Computed values

We ran r2SCAN+rVV10 on cubic GeLa₈Se₇ (Fm3̄m) and found that its states at the Fermi level is 0.54 per eV per atom.
When triclinic FeHO₁₄P₄Ra₂ (P1) is calculated with hybrid DFT (HSE06), the calculated least direct gap is 4.07 eV and the calculated band gap with spin-orbit coupling is 4.05 eV.
When cubic Bi₄Ca₁₂N₃Se (Im3̄m) is calculated with r2SCAN+rVV10, the shear modulus is 39.1 GPa, the Young's modulus is 93.9 GPa, the Poisson ratio is 0.20, the density is 4.75 g/cm³, the hydrostatic bulk modulus is 52.1 GPa and the universal anisotropy index is 0.03.
When tetragonal B₂LaRh₂ (I4/mmm) is calculated with DFT (r2SCAN), the interband ε2 (3 eV) is 13 and the interband ε2 (5 eV) is 8.7.
We ran DFT (r2SCAN) on rhombohedral CaO₃Ru (R3̄) and found that its hole mass (in the ab plane) is 11 m_e and its hole mass (along c) is 2.9 m_e.
When rhombohedral C₃OS₄Y₈ (R3̄m) is calculated with DFT (r2SCAN), the nearest neighbours (Y–C) is 2.50 Å, the nearest neighbours (Y–O) is 2.55 Å and the nearest neighbours (Y–S) is 2.76 Å.
When MnNiPdAl (I-4m2) is calculated with DFT (r2SCAN), the nearest neighbours (Mn–Ni) is 2.60 Å, the nearest neighbours (Mn–Pd) is 2.60 Å and the nearest neighbours (Ni–Al) is 2.60 Å.
We ran r2SCAN+U on cobaltaustinite (AsCaCoHO₅) and found that its energy above hull is 0.0 meV/atom and its density is 4.24 g/cm³. Experimentally, it has a density of 4.24 g/cm³ (cobaltaustinite, calculated from X-ray cell).
When rhombohedral K₂Np₃O₁₂Pt (R3̄m) is calculated with DFT (r2SCAN), the calculated least direct gap is 1.38 eV and the calculated band gap with spin-orbit coupling is 1.19 eV.
We ran DFT (r2SCAN) on CaZrO3 (I4/mcm) and found that its volume is 13.2 Å³ per atom. Measurements on CaZrO3 (Pm-3m) find a volume of 12.99 Å³/atom (diffraction).
We ran DFT (r2SCAN) on Y3Ni2Sn4 (C2/m) and found that its states at Fermi level with spin-orbit coupling is 0.46 per eV per atom.
When orthorhombic Hf (Fmm2) is calculated with DFT (r2SCAN), the permittivity at 633 nm (ε1) is 0.44 and the permittivity at 633 nm (ε2) is 17.